| formula | space group | expt. | method | result |
|---|---|---|---|---|
| B2 TiCo | - | - | BLYP | spin moment per Ti atom 0.02 Bohr magnetons; spin moment per Co atom 0.97 Bohr magnetons |
| Cs2SnI6 | Fm-3m | - | revPBE | maximum phonon frequency at Γ with the non-analytical term correction 158 cm-1 |
| zinc-blende AlAs | F-43m | volume 22.67 Å³/atom (diffraction) | OFR2 | cell volume per atom 22.7 Å³ per atom |
| α-K2Hg3Sn2S8 | - | - | vdW-DF-cx | formation enthalpy -0.55 eV per atom |